{"compound": "CuAlGe2P4", "space_group": "I-4", "system": "substitutional Si on the Al site, substitution level 1/4", "method": "DFT-PBE", "unit-cell parameter a [Å]": 5.473, "c-axis lattice parameter [Å]": 10.70, "mean distance between the dopant and its 4 nearest neighbours [Å]": 2.292, "volume change per atom [%]": -0.270}
{"compound": "B2 RuAl", "space_group": "Pm-3m", "system": "substitutional Si on the Al site, substitution level 1/16", "method": "DFT-r2SCAN", "unit-cell parameter a [Å]": 2.977, "mean distance between the dopant and its 8 nearest neighbours [Å]": 2.526, "volume change per atom [%]": -0.564}
{"compound": "RuNiCu2Al4", "space_group": "Cmmm", "method": "DFT-PBE", "unit-cell parameter a [Å]": 5.874, "b [Å]": 8.454, "c-axis lattice parameter [Å]": 4.207}
{"compound": "Ge3Si", "space_group": "P-6m2", "system": "In substituting for Ge (site 1 of 3), 1 in 24", "method": "DFT-r2SCAN", "unit-cell parameter a [Å]": 3.965, "c-axis lattice parameter [Å]": 13.15, "mean distance between the dopant and its 4 nearest neighbours [Å]": 2.542, "volume change per atom [%]": 1.540}
{"compound": "MoP", "space_group": "P63/mmc", "system": "substitutional S on the P site, S doping level: 6.25%", "method": "DFT-PBEsol", "unit-cell parameter a [Å]": 3.207, "c-axis lattice parameter [Å]": 12.71, "mean distance between the dopant and its 6 nearest neighbours [Å]": 2.441, "volume change per atom [%]": 0.018}
{"compound": "ordered InP0.75As0.25", "space_group": "P1", "method": "DFT-PBEsol", "unit-cell parameter a [Å]": 4.191, "b [Å]": 7.261, "c-axis lattice parameter [Å]": 7.261}
{"compound": "AuAg", "system": "(11-20)-oriented film, ≈7-Å-thick layer", "method": "DFT-PBEsol", "unit-cell parameter a [Å]": 4.730, "b [Å]": 4.964, "nearest-neighbor distance averaged over all atoms [Å]": 2.769, "thickness t measured between outermost atomic centres [Å]": 5.624}
{"compound": "SnSi3C4", "space_group": "P3m1", "system": "As substituting for C (site 1 of 4), under -1.5% of biaxial strain in the (0001) plane (on the ordered crystal's own axes), 1 in 16", "method": "DFT-PBEsol", "unit-cell parameter a [Å]": 3.147, "c-axis lattice parameter [Å]": 10.79, "mean distance between the dopant and its 4 nearest neighbours [Å]": 2.222, "volume change per atom [%]": 1.947}
{"compound": "chalcopyrite CuGaSe2", "space_group": "I-42d", "system": "Te substituting for Se, 1 in 20", "method": "DFT-PBEsol", "unit-cell parameter a [Å]": 5.588, "c-axis lattice parameter [Å]": 11.12, "mean distance between the dopant and its 4 nearest neighbours [Å]": 2.551, "volume change per atom [%]": 1.133}
{"compound": "Sn2GeSiO8", "space_group": "Cmm2", "system": "substitutional In on the Sn site (site 1 of 2), substitution level 1/8", "method": "DFT-PBE", "unit-cell parameter a [Å]": 6.513, "b [Å]": 6.499, "c-axis lattice parameter [Å]": 6.074, "mean distance between the dopant and its 6 nearest neighbours [Å]": 2.130, "volume change per atom [%]": 0.643}
{"compound": "Zr2NbWC4", "space_group": "P-1", "method": "DFT-PBEsol", "unit-cell parameter a [Å]": 3.187, "b [Å]": 5.518, "c-axis lattice parameter [Å]": 5.556, "ρ_calc [g/cm^3]": 9.134, "nearest-neighbor distance averaged over all atoms [Å]": 2.228, "mean Nb–neighbor distance (6 nearest neighbors) [Å]": 2.229}
{"compound": "ordered Hf0.5Ti0.5B2", "space_group": "P6/mmm", "system": "substitutional Nb on the Ti site, substitution level 1/4", "method": "DFT-r2SCAN", "unit-cell parameter a [Å]": 3.093, "c-axis lattice parameter [Å]": 6.727, "mean distance between the dopant and its 12 nearest neighbours [Å]": 2.417, "volume change per atom [%]": 0.903}
{"compound": "calcite CaCO3", "space_group": "R-3c", "method": "DFT-PBEsol", "unit-cell parameter a [Å]": 5.007, "c-axis lattice parameter [Å]": 16.86, "experiment": "a = 4.99, c = 17.1 Å (calcite)"}
{"compound": "C49 HfSi2", "space_group": "Cmcm", "method": "DFT-PBE", "unit-cell parameter a [Å]": 3.681, "b [Å]": 14.58, "c-axis lattice parameter [Å]": 3.663, "ρ_calc [g/cm^3]": 7.927, "nearest-neighbor distance averaged over all atoms [Å]": 2.573, "min. internuclear distance [Å]": 2.419, "experiment": "a = 3.672, b = 14.57, c = 3.641 Å (diffraction, on the paper's own axes), density = 8.03 g/cm³ (theoretical density)"}
{"compound": "VSnS2Se2", "space_group": "Pm", "method": "PBE+D3(BJ)", "unit-cell parameter a [Å]": 5.642, "b [Å]": 3.498, "c-axis lattice parameter [Å]": 6.438, "ρ_calc [g/cm^3]": 5.121, "nearest-neighbor distance averaged over all atoms [Å]": 2.444, "β (conventional cell) [deg]": 91.13}
{"compound": "wurtzite AlSb", "space_group": "P63mc", "method": "DFT-r2SCAN", "unit-cell parameter a [Å]": 4.359, "c-axis lattice parameter [Å]": 7.184, "ρ_calc [g/cm^3]": 4.179, "nearest-neighbor distance averaged over all atoms [Å]": 2.675, "min. internuclear distance [Å]": 2.675, "experiment": "AlSb (cubic, F-43m): density = 4.26 g/cm³ (298 K)"}
{"compound": "PtPdSi2", "space_group": "Pmn21", "method": "DFT-PBEsol", "unit-cell parameter a [Å]": 3.539, "b [Å]": 5.553, "c-axis lattice parameter [Å]": 5.993, "ρ_calc [g/cm^3]": 10.09, "nearest-neighbor distance averaged over all atoms [Å]": 2.425, "min. internuclear distance [Å]": 2.416}
{"compound": "RuIr3O8", "space_group": "Cmmm", "system": "F substituting for O (site 3 of 3), 12.5% F", "method": "DFT-PBE", "unit-cell parameter a [Å]": 6.400, "b [Å]": 6.551, "c-axis lattice parameter [Å]": 6.359, "mean distance between the dopant and its 3 nearest neighbours [Å]": 2.112, "volume change per atom [%]": 2.413}
{"compound": "TaWS3Se", "space_group": "P3m1", "system": "substitutional Bi on the Se site (next to 3 W), substitution level 1/6", "method": "r2SCAN+D3(BJ)", "unit-cell parameter a [Å]": 3.280, "c-axis lattice parameter [Å]": 25.06, "mean distance between the dopant and its 3 nearest neighbours [Å]": 2.916, "volume change per atom [%]": 0.928}
{"compound": "Co2FeAl", "space_group": "Fm-3m", "system": "Mn substituting for Fe, 1 in 8", "method": "DFT-PBE", "unit-cell parameter a [Å]": 5.698, "mean distance between the dopant and its 8 nearest neighbours [Å]": 2.488, "volume change per atom [%]": -0.003}
{"compound": "NbWS2Te2", "space_group": "P3m1", "system": "Bi substituting for Te (next to 3 Nb), 12.5% Bi", "method": "PBE+D3(BJ)", "unit-cell parameter a [Å]": 3.347, "c-axis lattice parameter [Å]": 13.02, "mean distance between the dopant and its 3 nearest neighbours [Å]": 3.074, "volume change per atom [%]": -0.548}
{"compound": "half-Heusler LiZnP", "method": "DFT-PBEsol", "unit-cell parameter a [Å]": 5.674, "experiment": "a = 5.78 Å (antifluorite type)"}
{"compound": "ordered Si1.5Ge0.5C", "space_group": "I-4m2", "system": "substitutional Bi on the Si site (next to 4 C), substitution level 1/15", "method": "DFT-PBE", "unit-cell parameter a [Å]": 3.342, "c-axis lattice parameter [Å]": 15.12, "mean distance between the dopant and its 4 nearest neighbours [Å]": 2.459, "volume change per atom [%]": 5.310}
{"compound": "Fe2AlB2", "space_group": "Cmmm", "system": "C substituting for B, 25% C", "method": "DFT-PBEsol", "unit-cell parameter a [Å]": 2.836, "b [Å]": 11.02, "c-axis lattice parameter [Å]": 2.817, "mean distance between the dopant and its 2 nearest neighbours [Å]": 1.652, "volume change per atom [%]": -1.068}